Computed values

Ti$_2$ZrBa$_3$O$_9$ (space group Cmm2, No. 35) ((100) in-plane biaxial strain of +1.6%) was studied in r2SCAN, where its longest distance from Zr to its first shell of neighbours equals 2.145 Å and its strain normal to the (100) plane equals -0.862 %.

ReMoS$_4$ (space group P$\bar{6}$m2, No. 187) (fixed MoReSe$_4$ cell) was studied in r2SCAN+rVV10, where its density of states within about 0.2 eV of the Fermi level equals 0.423 states/eV per atom.

Within PBEsol, TaHg2 (space group Cmmm) is found to have a density of 16.63 g/cm³, a mean distance to the nearest neighbour of 2.878 Å, a lattice constant a of 3.861 Å, a lattice constant b of 13.31 Å, a lattice constant c of 4.522 Å and a mean distance from the Hg site to its 12 nearest neighbours of 3.037 Å.

Al$_8$Cu$_4$Y (space group I4/mmm, No. 139) was studied in SevenNet-l3i5 (machine-learned potential), where its volume equals 15.3 Å³ per atom.

NbSiC$_2$ (space group P3m1, No. 156) was studied in PBEsol, where its density equals 4.976 g/cm³, its mean distance to the nearest neighbour equals 1.956 Å, its lattice constant a equals 3.194 Å, its lattice constant c equals 21.90 Å and its mean distance from the Nb site to its 4 nearest neighbours equals 2.063 Å.

CuAgSr$_4$O$_8$ (space group C2/m, No. 12) was studied in PBE, where its shortest distance from O to its first shell of neighbours equals 1.932 Å and its longest distance from O to its first shell of neighbours equals 2.070 Å.

Zn2SSe (space group R3m) was studied in r2SCAN, where its formation energy equals -0.90 eV per atom.

PtNbS$_4$ (space group P2/m, No. 10) was studied in PBE (remark: doubtful: it includes the strain energy of another functional's geometry), where its formation energy equals -0.58 eV per atom.

Co$_5$SbO$_8$ (space group R$\bar{3}$m, No. 166) was studied in PBE+U, where its formation energy equals -1.51 eV per atom.

Within PBEsol, AlB2-type niobium diboride (uniaxially strained by -1% along [0001]) is found to have a density of states within about 0.2 eV of the Fermi level of 0.329 states/eV per atom, a mean Fermi velocity of 8.319 10⁵ m/s, an energy relative to the unstrained cell of 1.183 meV/atom and a uniaxial stress, positive in tension of -3.599 GPa.

BC$_2$N (space group Pmm2, No. 25) (uniaxially strained by +4.5% along [010]) was studied in PBE+D3 (remark: without LO-TO splitting), where its highest zone-center phonon equals 1234 cm⁻¹.

HfAg$_4$Se$_2$S$_2$ (space group P$\bar{4}$2$_1$m, No. 113) was studied in SevenNet-0 (machine-learned potential), where its formation energy equals -0.50 eV per atom.

Within GW (G0W0@PBEsol), rock-salt cadmium monosulfide (space group Fm$\bar{3}$m, No. 225) is found to have a calculated band gap of 0.85 eV. As measured, CdS (P63mc) has a band gap of 2.4 eV (295 K).

Within r2SCAN, a 2D form of Sb$_2$AsPSe$_8$ is found to have a mean distance to the nearest neighbour of 2.318 Å, a height between the outermost atoms of 4.419 Å, a lattice constant a of 6.111 Å, a lattice constant b of 8.989 Å and a mean distance from the Se site to its first shell of neighbours of 2.278 Å.

chromium phosphorus tetrasulfide (space group C2/m, No. 12) ((001) in-plane biaxial strain of -1.5%) was studied in rev-vdW-DF2, where its hole mass (harmonic mean over directions) equals 1.104 m_e, its largest spin moment on one atom equals 2.753 μB, its energy relative to the unstrained cell equals 3.694 meV/atom and its mean in-plane stress, positive in tension equals -1.917 GPa. In experiments on CrPS4 (C2/m), the ordered moment is 2.8 μB (for Cr, give or take 0.1, at 3 K, by neutron diffraction, on a powder).

Within PBEsol, ordered Hf$_{0.25}$Zr$_{0.25}$Ti$_{0.5}$O$_2$ (space group Pm, No. 6) (uniaxially strained by +1% along [001]) is found to have a lattice constant a of 6.188 Å, a lattice constant b of 3.879 Å, a lattice constant c of 9.350 Å, a density of 3.650 g/cm³, a mean distance to the nearest neighbour of 1.885 Å and a shortest distance from Zr to its first shell of neighbours of 1.963 Å.

WNb3 (space group P4/mmm) was studied in r2SCAN, where its volume equals 17.4 Å³ per atom.

Nb$_2$ZrN$_3$ (space group P$\bar{6}$2m, No. 189) was studied in r2SCAN, where its density of states within about 0.4 eV of the Fermi level equals 0.334 states/eV per atom.

ScInO3 (space group R3c) was studied in revPBE, where its calculated band gap equals 3.00 eV.

HfCo$_2$Si$_2$ (space group I4/mmm, No. 139) (at p = 12 GPa) was studied in PBE, where its lattice constant a equals 3.664 Å, its lattice constant c equals 9.478 Å, its density equals 9.202 g/cm³, its mean distance to the nearest neighbour equals 2.332 Å, its shortest distance from Hf to its first shell of neighbours equals 2.830 Å and its longest distance from Hf to its first shell of neighbours equals 2.995 Å.

Within PET-OMAD-S (machine-learned potential), Ni$_6$ScAsP$_3$ (space group P$\bar{6}$m2, No. 187) (uniaxially strained by +2.4% along [0001]) is found to have an energy relative to the unstrained cell of 4.069 meV/atom and a uniaxial stress, positive in tension of 4.507 GPa.

Within PBE, TaNb3C4 (space group C2/m) is found to have a density of states within about 0.2 eV of the Fermi level of 0.362 states/eV per atom.

Al8P7Sb (space group Cm) was studied in PBE, where its mean distance from the Al site to its 4 nearest neighbours equals 2.424 Å.

Within PBE, cubic lead hafnium oxide (relaxed from Pmmm) is found to have a volume of 14.5 Å³ per atom. As measured, PbHfO3 (Pbam) has a volume of 14.12 Å³/atom (diffraction).

Within PBEsol, RuTi$_2$LaO$_6$ (space group Cm, No. 8) is found to have a formation energy of -2.46 eV per atom.

ScGaAl2O6 (space group R32) (R32 order with 75% unlike pairs) was studied in PBEsol, where its energy relative to the R3 order equals 2.086 meV/atom.

SnPbTe2 (space group R-3m) was studied in PBEsol, where its lowest optical phonon at the zone centre (negative if imaginary) equals 38.88 cm⁻¹.

Cu$_3$Rh (space group R$\bar{3}$m, No. 166) was studied in PET-OMat-S (machine-learned potential), where its shear modulus (Hill average) equals 65.93 GPa, its Young's modulus (Hill average) equals 174.4 GPa, its elastic constant C11 equals 280.4 GPa, its elastic constant C12 equals 120.1 GPa, its elastic constant C13 equals 100.5 GPa and its elastic constant C33 equals 272.8 GPa.

CrYLiO$_4$ (space group P2$_1$/c, No. 14) was studied in r2SCAN, where its largest spin moment on one atom equals 1.860 μB.

Sc$_2$PI$_3$ (space group P4/mmm, No. 123) was studied in PBE, where its formation energy equals -0.92 eV per atom.

Within GLLB-SC, ordered RuGe$_{0.5}$Si$_{0.5}$ (space group P2$_1$, No. 4) is found to have a calculated smallest direct gap of 0.325 eV. When RuGe0.5Si0.5 (alloy, P213) is measured, the band gap is 0.2 eV (electrical transport).

Within PBE, Co$_3$Mo (space group Pm$\bar{3}$m, No. 221) is found to have an elastic Debye temperature of 562.8 K.